Simulation summary

Compound, Symmetry, System, Functional, Remark, Result, experiment
CSe2, Pa-3, -, optB88-vdW, -, cell volume per atom 29.7 Å³ per atom, -
NaTlAs, C2/m, -, HSE06, -, computed bandgap 0.00 eV, -
LaYScAlO6, R3, "-1.5% uniaxial strain along [11-20], other dimensions held", r²SCAN, -, average nearest-neighbor distance 2.009 Å; d_min(La–first shell) 2.295 Å; longest La–X distance (X = first-shell neighbor) 2.310 Å, -
SrAg2Al3, P6/mmm, -, WC, -, DOS within ~0.2 eV of EF 0.277 states/eV per atom, -
KGa6, Pm-3m, -, GGA-PBEsol, without LO-TO splitting, highest phonon wavenumber at q = 0 (without LO–TO splitting) 350 cm-1, -
AsSF, P21, -, rVV10, -, "⟨dNN⟩ (S site, 2-fold coordination) 2.322 Å", -
RbAlS2, No. 71, -, r²SCAN, -, computed bandgap 3.64 eV, -
Lu4ScTl5, No. 123, -, GGA-PBEsol, -, cell volume per atom 24.2 Å³ per atom, -
Nb3MoRu2, No. 123, (001)-plane biaxial strain: +2%, MACE-MPA-0 (machine-learned potential), -, cell volume per atom 16.8 Å³ per atom, -
carbon bisulfide, No. 136, "+2.25% biaxial strain in (001), no Poisson relaxation", DD-RSH-CAM, -, computed bandgap 6.10 eV, -
Ti2WAl2, No. 12, 15 GPa, HSEsol, -, DOS within ~0.2 eV of EF 0.453 states/eV per atom, -
distrontium stannate, No. 138, "+3.6% biaxial strain in (001), no Poisson relaxation", HSE06, -, computed bandgap 3.93 eV, "unstrained Sr2SnO4 (Cmce): optical gap = 4.6 eV (roughly, at an unstated temperature, by optical absorption)"